- WNbTaSi<sub>6</sub> in P2, Ge substituting for Si (GeSi) (next to 1 Nb, 9 Si, 1 Ta and 3 W), sublattice concentration 1/24: MACE-MPA-0 (machine-learned potential) substitution energy 0.6 eV
- Sn<sub>2</sub>Si<sub>4</sub>C<sub>5</sub>Ge in P3m1: MACE-MPA-0 (machine-learned potential) E<sub>form</sub> 0.3 eV per atom
- Si<sub>5</sub>C<sub>7</sub> in P1: r²SCAN m<sub>e</sub>* 0.53 m0
- PdPtSi<sub>2</sub> in Pmn2<sub>1</sub>, (100) surface, d<sub>slab</sub> = 5.3 Å: GGA-PBEsol average nearest-neighbor distance 2.382 angstrom, distance between the top and bottom atomic planes of the slab 3.372 angstrom, shortest interatomic distance 2.362 angstrom
- potassium palladium(II) chloride in P4/mmm, Sr substituting for K (SrK), sublattice concentration 1/8: GGA-PBEsol (remark: doubtful: it includes the strain energy of another functional's geometry) substitution energy -1.6 eV
- Nb<sub>2</sub>AsP in Pc, (010) surface, d<sub>slab</sub> = 4.8 Å: r²SCAN (remark: doubtful: it includes the strain energy of another functional's geometry) specific surface energy 1.7 J/m2
- A15 AuTa<sub>3</sub> in Pm-3n: GGA-PBE volume per atom 18 Å³/atom [experiment: volume = 17.78 Å³/atom (diffraction)]
- Co<sub>6</sub>MoTi in P-6m2, neutral antisite Ti on the Co sublattice (TiCo) (site 2 of 2), 24-atom host supercell: GGA-PBE (remark: doubtful) total spin magnetic moment of the cell 2.348 μB
- SnSi3O8 in Immm, neutral O vacancy (site 2 of 3), 36-atom cell: TPSS computed widest band gap in the vicinity of the Fermi level 3.199 eV, computed E<sub>gap</sub> (HOMO-LUMO) 3.199 eV
- FeVB<sub>2</sub> in Amm2, (010) surface, d<sub>slab</sub> = 4.5 Å: GGA-PBE magnetic moment per atom 0.4 Bohr magnetons per atom
- fluorite-type nickel disilicide, (111) surface, d<sub>slab</sub> = 12.4 Å: GGA-PBEsol specific surface energy 1.2 J/m2
- InGa2Bi3 in I-4m2, (100) surface, 4.6 Å film: GGA-PBE computed bandgap energy 0.5 eV